{"compound": "hexagonal WSi2", "space_group": "#180", "system": "[11-20] axis strained uniaxially by +1.6%", "method": "SCAN", "volume [Å³ per atom]": 13.3, "measured": "unstrained WSi2 (I4/mmm): volume 13.48 Å³/atom (diffraction)"}